| Crystal | Symmetry | Case | Theory | Remark | Result | measured |
|---|---|---|---|---|---|---|
| tetragonal TaNi6As | P4/mmm | - | MACE-MPA-0 (machine-learned potential) | - | formation energy per atom -0.24 eV per atom | - |
| Ag2LaYS4 | I-4m2 | - | r2SCAN | - | hole effective mass mh* harmonically averaged over directions 0.475 m_0 | - |
| monoclinic InAl2GaSb3As | Pm | -1% (001) biaxial strain | HSE06 | - | calculated electronic band gap 0.18 eV | - |
| rhombohedral In4Al3As4P3 | R3m | - | PET-OMAD-S (machine-learned potential) | - | elastic constant C44 26.99 GPa; Voigt-Reuss-Hill Poisson ratio ν_VRH 0.292; Vickers hardness predicted by an empirical model 4.672 GPa; polycrystalline P-wave velocity 4.849 km s⁻¹; speed of sound (shear waves, polycrystal) 2.628 km s⁻¹; θD from the mean sound velocity 299.8 K | - |
| tetragonal Cd5Se4Te | I4/mmm | - | r2SCAN | - | reflectance R at λ = 589 nm 33.00 %; index of refraction n for 589 nm light 3.658; extinction coefficient at 589 nm 0.378; extinction coefficient at 193 nm 1.843 | - |
| trigonal Fe7SnAl4 | P-3m1 | - | HLE17 | - | N(E) within ~0.4 eV of EF 0.668 states/eV per atom; DOS spin polarization near EF -59.88 %; largest atomic spin magnetic moment 2.623 Bohr magnetons | - |
| rhombohedral LaAuSTe | R-3m | - | r²SCAN+D3(BJ) | - | unit cell dimension a 4.659 Å; unit-cell edge length c 35.90 Å; crystal density 7.317 g/cm3; mean nearest-neighbour distance 2.761 Å | - |
| monoclinic Be2HgSe3 | Cc | - | HSE06 | - | calculated minimum direct band gap 2.589 eV | - |
| CaO | - | - | DD-RSH-CAM | - | median optical excitation energy 12.78 eV | - |
| orthorhombic PdCuPTe2 | Cmc21 | - | mBEEF | - | calculated electronic band gap 0.00 eV | - |
| trigonal HfSn2S6 | P-31m | - | r²SCAN+rVV10 | - | formation energy per atom -0.95 eV per atom | - |
| Ba2Co2Rh2As3P | C2 | at 4.5 GPa | PBEsol | - | calculated electronic band gap 0.00 eV | - |
| Rh4NiCu5 | P3m1 | +0.5% biaxial strain in the (0001) plane | r2SCAN | - | magnetization M 0.15 μB/atom | - |
| orthorhombic CdHg3STe3 | Pmm2 | keeping the ZnHg3STe3 lattice | HSE06 | - | calculated electronic band gap 0.35 eV | - |
| monoclinic Ca2CdO3 | C2/m | - | revTPSS | doubtful: it includes the strain energy of another functional's geometry | formation energy per atom -2.36 eV per atom | - |
| tetragonal Mg4CdS4Te | I4/m | - | SevenNet-l3i5 (machine-learned potential) | - | elastic constant C44 35.40 GPa; Voigt-Reuss-Hill Poisson ratio ν_VRH 0.278; polycrystalline P-wave velocity 5.506 km s⁻¹; speed of sound (shear waves, polycrystal) 3.054 km s⁻¹; θD from the mean sound velocity 371.3 K | - |
| cubic Ti2CoMg | F-43m | - | PBEsol | doubtful: a reported test of magnetic order or of stability may not show what is said of it | largest atomic spin magnetic moment 0.800 Bohr magnetons | - |
| monoclinic In2Ga2BAs5 | Cm | uniaxially strained by +1% along [100] | r2SCAN | - | mean atomic volume 22.9 Å³ per atom | - |
| hexagonal Nb3AlN2 | P63/mmc | - | HISS | - | mean atomic volume 12.8 Å³ per atom | - |
| monoclinic AuNiS2 | P2/c | - | PET-OMat-S (machine-learned potential) | - | lowest zone-centre optic mode frequency (negative when imaginary) 42.88 cm⁻¹ | - |
| C34H26 | P-1 | - | DD-RSH-CAM | - | calculated minimum direct band gap 3.525 eV | - |
| rutile WO2 | - | at 4.5 GPa | optB88-vdW | - | mean atomic volume 11.1 Å³ per atom | WO2 (P21/c) at ambient pressure: volume = 11.09 Å³/atom (diffraction) |
| CsCl-type CsBr | Pm-3m | biaxially strained by -2.4% in the (110) plane, cell otherwise fixed | TPSS | - | electron band mass 0.31 m_0 | - |
| trigonal K2MgCoH6 | P-3m1 | at 2.5 GPa | PET-OMAD-S (machine-learned potential) | - | mean atomic volume 12.5 Å³ per atom | - |